{"compound": "BeZn3Te4", "space_group": "I-42m", "method": "DFT (r2SCAN)", "atomic volume [Å³/atom]": 27.0}
{"compound": "ordered LiMg0.5Hg0.5", "space_group": "F-43m", "method": "DFT (r2SCAN)", "atomic volume [Å³/atom]": 18.2}
{"compound": "MnCa26F54", "space_group": "Fm-3m", "method": "DFT (r2SCAN)", "atomic volume [Å³/atom]": 13.3}
{"compound": "La6Sn3O2", "space_group": "I4/mmm", "method": "DFT (r2SCAN)", "atomic volume [Å³/atom]": 29.3}
{"compound": "SnZrO3", "space_group": "R-3", "method": "DFT (r2SCAN)", "atomic volume [Å³/atom]": 18.2}
{"compound": "scheelite-type yttrium orthovanadate", "measured": "YVO4 (I41/amd): volume = 13.28 Å³/atom (diffraction)", "method": "r2SCANh", "atomic volume [Å³/atom]": 11.7}
{"compound": "scandium monohydride", "space_group": "Fm-3m", "method": "DFT (r2SCAN)", "atomic volume [Å³/atom]": 11.7}
{"compound": "Ti32C16PN16", "space_group": "Cm", "system": "spin-restricted", "method": "DFT (r2SCAN)", "atomic volume [Å³/atom]": 9.9}
{"compound": "Nd2TeS2", "space_group": "P-3m1", "measured": "volume = 28.33 Å³/atom (diffraction)", "method": "HSE06+D3", "atomic volume [Å³/atom]": 27.6}
{"compound": "ordered Zr0.5Ti1.5Ge", "space_group": "I4mm", "method": "DFT (r2SCAN)", "atomic volume [Å³/atom]": 17.4}
{"compound": "cubic germanium monosulfide", "space_group": "Fm-3m", "measured": "GeS (Pnma): volume = 20.54 Å³/atom (diffraction)", "method": "DFT (r2SCAN)", "atomic volume [Å³/atom]": 19.6}
{"compound": "Sc3AgN", "space_group": "I4/mcm", "method": "r2SCANh", "atomic volume [Å³/atom]": 17.1}